[r2SCAN meta-GGA] InBiSe₄ (#13): V/N = 31 Å³ per atom
[MACE-MPA-0 (machine-learned potential)] Ti₂TaNbC₄ (#25): V/N = 11 Å³ per atom
[DFT (PBEsol)] YSc₂AlN₄ (#47): V/N = 11 Å³ per atom
[rev-vdW-DF2] Sr₂Pt₂In (#71): V/N = 25 Å³ per atom; vs expt.: Sr2Pt2In (C2/c): volume = 24.86 Å³/atom (diffraction)
[optB88-vdW] Ga₅As₄Sb (#119): V/N = 25 Å³ per atom
[r2SCAN meta-GGA] Ga₄PAsSb₂ (#25): V/N = 25 Å³ per atom
[DFT (PBEsol)] InSbS₂ (#123): V/N = 23 Å³ per atom
[PET-OMat-S (machine-learned potential)] V₈Rh (#139): V/N = 13 Å³ per atom